1. Sr2PbLaI3 (P4/mmm): r²SCAN+rVV10 formation energy -1.45 eV/atom
2. LaPdH4 (P-6): r²SCAN+rVV10 formation energy -0.40 eV/atom
3. NaLaHgI6 (P3): DFT-PBE formation energy -1.02 eV/atom
4. ordered PtIn1.5Ga0.5 (P4_2/mcm): r²SCAN+rVV10 formation energy -0.57 eV/atom
5. La3PbH (Pm-3m): DFT-PBEsol formation energy -0.49 eV/atom
6. bromine(I) chloride (BrCl) (Aem2): DFT-r2SCAN formation energy -0.06 eV/atom
7. Cs2Ti6O13 (C2/m): DFT-HSE06 formation energy -3.02 eV/atom
8. KAg5Se (P-3): r²SCAN+rVV10 formation energy -0.16 eV/atom
9. NaBa2N (P-3m1): DFT-r2SCAN formation energy -0.44 eV/atom
10. NaCa4TlN2 (P-6m2): r²SCAN+rVV10 formation energy -0.75 eV/atom
11. rubidium triiodide (RbI3) (C2/m): rev-vdW-DF2 formation energy -0.76 eV/atom [observed: RbI3 (orthorhombic, Pnma): formation enthalpy -345 kJ/mol]
12. KAg2As (I4/mmm): DFT-r2SCAN formation energy -0.26 eV/atom
13. BaCeAl2O6 (P4/mmm): DFT-r2SCAN formation energy -3.33 eV/atom
14. Na2CaPt (Cmcm): DFT-r2SCAN formation energy -0.43 eV/atom
15. Sc2Ni2Sn (P4/mbm): DFT-r2SCAN formation energy -0.59 eV/atom
16. LiGa2 (Imma): DFT-PBEsol formation energy -0.25 eV/atom
17. La2ReOs3 (P63/mmc): DFT-r2SCAN formation energy -0.03 eV/atom
18. Mg3SnI6Cl2 (P-3m1): r²SCAN+rVV10 formation energy -1.23 eV/atom
19. WTe2I (Pmmn): r²SCAN+rVV10 formation energy -0.07 eV/atom
20. BiMoSbO6 (Pca2_1): DFT-r2SCAN formation energy -1.73 eV/atom
21. CrB-type SrSi (Cmcm): r²SCAN+rVV10 formation energy -0.57 eV/atom [observed: formation enthalpy -103.4 kJ/mol (powder, 298 K, Knudsen effusion mass spectrometry and weight loss)]
22. LaAl4 (I4/mmm): DFT-r2SCAN formation energy -0.38 eV/atom [observed: LaAl4 (phase not stated): formation enthalpy -42.2 kcal/mol, or -0.366 eV/atom (298 K)]
23. B2 CuZn: r²SCAN+rVV10 formation energy -0.11 eV/atom [observed: formation enthalpy -23.9 kJ/mol]
24. K2ZnTiSe4 (P21): r²SCAN+rVV10 formation energy -1.21 eV/atom
25. K2Be2O3 (R-3m): r²SCAN+rVV10 formation energy -2.30 eV/atom
26. Hf2Pd (I4/mmm): r²SCAN+rVV10 formation energy -0.52 eV/atom
27. SrCrTe2 (Cmcm): r²SCAN+rVV10 formation energy -1.03 eV/atom
28. SbCl4F (I-4): r²SCAN+rVV10 formation energy -1.23 eV/atom
29. ScZnGa2 (P4/mmm): DFT-r2SCAN formation energy -0.50 eV/atom
30. ordered SnTe0.5Se1.5 (C2/m): r²SCAN+rVV10 formation energy -0.36 eV/atom
31. tribarium silicate (Ba3SiO5) (I4/mcm): r²SCAN+rVV10 formation energy -3.23 eV/atom
32. NaBBr4 (I-42m): DFT-r2SCAN formation energy -0.97 eV/atom